Formula	Space group	experiment	Theory	Atomic volume [Å³/atom]
NaLi2BrI2	I4/mmm	-	DFT (r2SCAN)	27.1
B19 TiPt	Pmma	TiPt (Pm-3m): volume 16.26 Å³/atom (diffraction)	MACE-MPA-0 (machine-learned potential)	15.6
tetragonal Ga2AlAs3	I-4m2	-	DFT-PBEsol	22.8
tetragonal ZrRuRh2B	P4/mmm	-	MACE-MPA-0 (machine-learned potential)	14.1